Calculated properties

crystal & symmetry & case & theory & result & expt. \\
\hline
Fe$_2$KPBr & I4mm & at 2 GPa & PBE & lattice constant a 3.614 Å; lattice constant c 15.11 Å; density 4.405 g/cm³; mean distance to the nearest neighbour 2.553 Å; mean distance from the Fe site to its 2 nearest neighbours 2.293 Å & - \\
Ti$_6$BSi$_2$ & P-62m & +0.8% biaxial strain in the (0001) plane & PBEsol & lattice constant a 6.781 Å; lattice constant c 3.257 Å; density 4.535 g/cm³; mean distance to the nearest neighbour 2.486 Å; shortest distance from B to its first shell of neighbours 2.298 Å; longest distance from B to its first shell of neighbours 2.298 Å & unstrained Ti6BSi2 (P-62m): a = 6.803, c = 3.337 Å (polycrystal, 295 K, X-ray diffraction) \\
Ga3AlN4 & P-43m & - & LDA & lattice constant a 4.433 Å; density 5.570 g/cm³; mean distance to the nearest neighbour 1.901 Å; shortest distance from Ga to its first shell of neighbours 1.932 Å; longest distance from Ga to its first shell of neighbours 1.932 Å & - \\
Ga$_6$As$_3$PSb$_2$ & P1 & -1.5% biaxial strain in the (001) plane & PBEsol & lattice constant a 6.960 Å; lattice constant b 6.960 Å; lattice constant c 7.103 Å; density 5.411 g/cm³; mean distance to the nearest neighbour 2.424 Å; shortest distance from As to its first shell of neighbours 2.419 Å & - \\
NbBa$_2$InO$_6$ & P4/mmm & - & r²SCAN & lattice constant a 4.143 Å; lattice constant c 8.433 Å; density 6.635 g/cm³; mean distance to the nearest neighbour 2.184 Å; shortest distance from Ba to its first shell of neighbours 2.850 Å; longest distance from Ba to its first shell of neighbours 3.065 Å & - \\
Mn$_2$Y$_3$Si$_3$ & Cmcm & - & PBE & lattice constant a 4.147 Å; lattice constant b 10.77 Å; lattice constant c 13.80 Å & - \\
MnTe & Cmcm & -3% uniaxial strain along [010] & PBEsol & lattice constant a 3.936 Å; lattice constant b 7.166 Å; lattice constant c 5.875 Å; density 7.317 g/cm³; mean distance to the nearest neighbour 2.738 Å; shortest distance from Mn to its first shell of neighbours 2.738 Å & unstrained MnTe (α, NiAs type, P63/mmc): density 6.062 g/cm³ (298 K, X-ray unit cell volume) \\
NbTiN$_2$ & P4/mmm & -0.75% biaxial strain in the (001) plane & PBE & lattice constant a 3.051 Å; lattice constant c 4.339 Å; density 6.939 g/cm³; mean distance to the nearest neighbour 2.157 Å; shortest distance from Ti to its first shell of neighbours 2.157 Å; longest distance from Ti to its first shell of neighbours 2.169 Å & - \\
Ga$_3$Cr$_2$LiO$_8$ & R3m & - & PBE+U & lattice constant a 5.915 Å; lattice constant c 14.85 Å & - \\
GaAl4As5 & R3m & -1.2% uniaxial strain along [0001] & PBEsol & lattice constant a 4.026 Å; lattice constant c 48.56 Å; density 4.036 g/cm³; mean distance to the nearest neighbour 2.444 Å; shortest distance from As to its first shell of neighbours 2.440 Å; longest distance from As to its first shell of neighbours 2.457 Å & - \\
fluorite-type Sn$_2$Pt & - & - & PBEsol & lattice constant a 6.452 Å; density 10.70 g/cm³; mean distance to the nearest neighbour 2.794 Å; shortest distance from Sn to its first shell of neighbours 2.794 Å; longest distance from Sn to its first shell of neighbours 2.794 Å & a = 6.41 Å (fluorite type) \\
MnTb$_2$Sb$_2$ & Cmcm & - & PBE & lattice constant a 4.616 Å; lattice constant b 8.067 Å; lattice constant c 13.58 Å & - \\